Calculated properties

| Crystal | Space group | Case | Method | Result | observed |
|---|---|---|---|---|---|
| PbSiC₂ | P4̄m2 | - | HSE06@PBE | calculated Eg^dir 1.759 eV | - |
| TiTa₂NbC₄ | R3m | -2% biaxial strain in the (0001) plane | DFT (PBEsol) | strain component in the direction normal to (0001) 1.377 % | - |
| chalcopyrite MgSiP2 | I-42d | - | GW (G0W0@PBE) | calculated energy gap 1.94 eV | band gap 2.34 eV (chalcopyrite, UV-vis-NIR transmittance) |
| HgPbSTe | R3m | - | DFT (r2SCAN) | atomic volume 32.6 Å3/atom | - |
| ScGe₂SbTe₅ | P3m1 | - | rVV10 | elastic stiffness constant C33 66.03 GPa; elastic stiffness constant C44 25.90 GPa; harmonic average of the effective mass of holes over crystal directions 0.142 m₀ | - |
| Sr₃Si₂Sb₄ | C2/c | - | DFT (PBEsol) | harmonic average of the effective mass of holes over crystal directions 0.276 m₀; G_VRH 22.05 GPa; E_Hill 54.95 GPa; polycrystalline Poisson's ratio ν (Hill average) 0.246; longitudinal wave velocity of the polycrystalline aggregate 3.728 km/s | - |
| La₄Y₂O₉ | C2/m | +2% biaxial strain in the (001) plane | DFT (PBE) | atomic volume 15.9 Å3/atom | - |
| KYSn2O6 | Amm2 | at 7.5 GPa | GLLB-SC | conduction-band effective mass 0.29 m₀ | - |
| GaAs | P63/mmc | at 1.5 GPa | GFN1-xTB (tight binding) | B0 36 GPa | GaAs (F-43m) at ambient pressure: bulk modulus 74.8 GPa |
| w-boron nitride | P6₃mc | +1.2% uniaxial strain along [1-100] | revPBE | calculated energy gap 5.31 eV | unstrained BN (phase not stated): band gap 5.8 eV (298 K) |
| CaZn₂N₂ | P3̄m1 | - | DFT (r2SCAN) | atomic volume 12.3 Å3/atom | - |
| BeZnSeTe | Pmm2 | +3.6% biaxial strain in the (100) plane, other dimensions held | PET-MAD-S 1.6+D3(BJ) (machine-learned potential) | elastic strain energy 10.60 meV per atom; mean in-plane stress σ∥ (positive = tensile) 1.900 GPa | - |